{"formula": "SnSiO₄", "sg": "Cmmm", "case": "substitutional N impurity at the O site (NO) (4-fold site), dopant: N, 6.25%", "xc": "r²SCAN", "net spin moment of the cell [μB]": 1, "largest spin moment on one atom [μB]": 0.665}
{"formula": "magnesium zinc oxide (Mg₃ZnO₄)", "sg": "Pm3̄m", "xc": "PBE", "elastic Debye temperature [K]": 756.0}
{"formula": "CuPt-ordered InAlP₂", "xc": "PBE", "lattice constant a [Å]": 4.051, "lattice constant c [Å]": 19.84, "density [g/cm³]": 3.598, "mean distance to the nearest neighbour [Å]": 2.427, "mean distance from In to its 4 nearest neighbours [Å]": 2.540}
{"formula": "Ni3Sn", "sg": "P63/mmc", "xc": "PET-OMat-S (machine-learned potential)", "volume [Å³/atom]": 13, "experiment": "volume = 12.89 Å³/atom (diffraction)"}
{"formula": "CuSnO2", "sg": "P4mm", "case": "Au substituting for Cu, 1 in 8", "xc": "PBE+D3(BJ)", "substitution energy [eV]": 1.4}
{"formula": "B20 RuGe", "sg": "P2₁3", "xc": "LDA", "volume [Å³/atom]": 14}
{"formula": "Pb2SeS", "case": "sheet", "xc": "LDA", "theoretical band gap [eV]": 1.9}
{"formula": "SnGeSi₂O₈", "sg": "Cmm2", "xc": "HSE06@PBE", "theoretical widest gap near the Fermi level [eV]": 4.373, "theoretical gap between filled and empty levels [eV]": 4.373}
{"formula": "Si6C5Ge", "sg": "P1", "case": "neutral Si vacancy (site 4 of 6), 24-atom cell, from the pure elements", "xc": "SevenNet-0 (machine-learned potential)", "formation energy [eV]": 1.1}
{"formula": "TiVC2", "sg": "R-3m", "case": "neutral C interstitial, 28-atom cell, from the pure elements", "xc": "PET-MAD-S 1.6 (machine-learned potential)", "formation energy [eV]": 2.7}
{"formula": "phenacite-type Ge₃N₄", "case": "(0001) surface plane, 4.7 Å thick film", "xc": "HSE06@PBE", "ionization energy [eV]": 6.9}
{"formula": "hexagonal Ag₂O", "sg": "P3̄m1", "case": "(101̄1) surface plane, 12.1 Å thick film", "xc": "r2SCAN+rVV10", "surface energy [J/m2]": 1.0}
{"formula": "TiO₂-B", "case": "(100) surface plane, 17.6 Å thick film", "xc": "PBE", "ionization energy [eV]": 7.4, "experiment": "TiO2 (phase not stated): ionisation energy = 7.3 eV"}
{"formula": "InGaAl2N4", "sg": "Cm", "case": "(010) surface, 4.9 Å film", "xc": "PBE0@PBE", "theoretical band gap [eV]": 2.8}
{"formula": "orthorhombic LaScO3", "sg": "Pnma", "case": "neutral La vacancy, 40-atom cell", "xc": "HSE06+D3(BJ)-ATM", "theoretical widest gap near the Fermi level [eV]": 4.674, "theoretical gap between filled and empty levels [eV]": 0.188, "net spin moment of the cell [μB]": 3, "largest spin moment on one atom [μB]": 0.615, "experiment": "undoped LaScO3 (Pnma): band gap = 6.0 eV (onset of optical conductivity)"}
{"formula": "tin germanide (SnGe₃)", "sg": "Pmn2₁", "xc": "PBE", "remark": "doubtful", "density of states within about 0.2 eV of the Fermi level [states/eV per atom]": 0.049}
{"formula": "Mo4Ag", "sg": "Fmmm", "case": "(010) surface, 4.4 Å film", "xc": "PBE", "mean distance to the nearest neighbour [Å]": 2.569, "distance between the film's outermost nuclei [Å]": 2.576, "shortest distance between two atoms [Å]": 2.419}
{"formula": "Ca₂Cl₃Br", "sg": "P6̄m2", "case": "(112̄0) surface plane, 4.7 Å thick film", "xc": "PBE+D3(BJ)", "ionization energy [eV]": 6.5}
{"formula": "Ru-In compound RuIn₃", "sg": "P4₂/mnm", "case": "(001) surface plane, 3.6 Å thick film", "xc": "PBE", "ionization energy [eV]": 4.1}
{"formula": "stishovite (SiO2)", "sg": "P42/mnm", "case": "(100) surface, 4.2 Å film", "xc": "PBE", "ionization energy [eV]": 8.9, "experiment": "SiO2 (amorphous): ionisation energy = 9.4 eV"}
{"formula": "gamma-CuI", "sg": "F-43m", "xc": "r²SCAN", "lattice constant a [Å]": 6.019, "experiment": "a = 6.043 Å (sphalerite, 298 K)"}
{"formula": "indium gallium aluminum oxide (InGaAl₂O₆)", "sg": "Cm", "xc": "PBEsol", "theoretical band gap [eV]": 2.8}
{"formula": "Ag-Cu-Al compound AgCuAl₂", "sg": "P4mm", "xc": "PBE+D3", "density of states within about 0.2 eV of the Fermi level [states/eV per atom]": 0.362}
{"formula": "3C-SiC", "sg": "F4̄3m", "case": "neutral Si vacancy (VSi), supercell of 54 atoms, under carbon-rich conditions", "xc": "AM05", "remark": "doubtful: it includes the strain energy of another functional's geometry", "formation energy [eV]": 7.3}